Simulation summary

| compound | space group | case | functional | remark | result | expt. |
|---|---|---|---|---|---|---|
| NbRu11 | #155 | - | PET-MAD-S 1.6 (machine-learned potential) | - | elastic tensor component C44 113.4 GPa | - |
| In2Ga2P3Sb | #38 | -2.4% uniaxial strain along [100], other dimensions held | r2SCAN meta-GGA | doubtful: the gap is so narrow that the bands may be crossed or inverted | calculated smallest direct gap 0.108 eV | - |
| In2SiGeO7 | #8 | - | DFT (PBEsol) | - | volume per atom 12.5 Å³ per atom | - |
| TiWGe2Si2 | #38 | - | PET-OMat-S (machine-learned potential) | - | ΔEf -0.22 eV atom⁻¹ | - |
| PtSn4 | Ccce | - | rVV10 | - | electronic density of states near the Fermi level (within about 0.2 eV) 0.340 states/eV per atom | - |
| HfO2 | P42/nmc | - | PW91 | - | calculated smallest direct gap 4.663 eV | HfO2 (monoclinic, P21/c): smallest direct gap = 5.61 eV (powder, 300 K, diffuse reflectance) |
| In3Ga3WO12 | #146 | - | mBJ | - | calculated energy gap 4.12 eV | - |
| Sn4S3Se5 | #8 | Cm order with 46% unlike pairs | DFT-LDA | doubtful: it includes the strain energy of another functional's geometry | ΔEf -0.41 eV atom⁻¹ | - |
| Zr2GeO6 | #164 | - | LAK | - | calculated smallest direct gap 2.940 eV | - |
| B2 AlRu | #221 | - | RPBE | - | electronic density of states near the Fermi level (within about 0.2 eV) 0.826 states/eV per atom; average Fermi velocity 5.358 10⁵ m/s | - |
| Ga3AlAs4 | #38 | +4.5% shear strain between [100] and [010] | DFT (PBEsol) | - | strain energy Es 4.137 meV atom⁻¹; τ 1.288 GPa | - |
| ZrNbCN | #99 | +1.5% biaxial strain in the (001) plane | DFT (PBE) | - | volume per atom 12.1 Å³ per atom | - |
| GeSSe | - | two-dimensional (2D) nanosheet, +0.8% biaxial strain in its plane | DFT (PBEsol) | doubtful: the cell may not be fully relaxed | mean nearest-neighbour (NN) spacing 2.470 Å; z_max − z_min of the atomic positions 2.879 Å | - |
| CaBe3O8 | #148 | - | HSE06@PBE | - | calculated smallest direct gap 4.669 eV | - |
| Zn4WO7 | #216 | - | PET-MAD-S 1.6 (machine-learned potential) | - | volume per atom 12.9 Å³ per atom | - |
| Ta4NbC5 | R-3m | -1.5% biaxial strain in the (0001) plane | DFT (PBE) | - | strain perpendicular to the (0001) plane 1.119 % | - |